- PtTe (R-3m): SCAN+rVV10 calculated band gap E_g 0.00 eV; vs observed: band gap = 0 eV (a metal, no gap)
- Fe2CaSiP (I4mm): optB88-vdW density of states N(E) averaged over approximately E_F ± 0.4 eV 0.817 states/eV per atom
- AuPd2Ba (R-3m): BEEF-vdW density of states N(E) averaged over approximately E_F ± 0.2 eV 0.355 states/eV per atom, avg. Fermi velocity v_F 7.864 10⁵ m/s
- Ga2NAs (P3m1): HSE06 hybrid DFT calculated band gap E_g 0.00 eV